Computed values

Crystal	Symmetry	Theory	Volume [Å^3/atom]	measured
B2 plutonium monoselenide	-	DFT (r2SCAN)	23	PuSe (Fm-3m): volume = 24.05 Å³/atom (diffraction)
Eu6Ir2N6O	R-3	PBE+U	18	-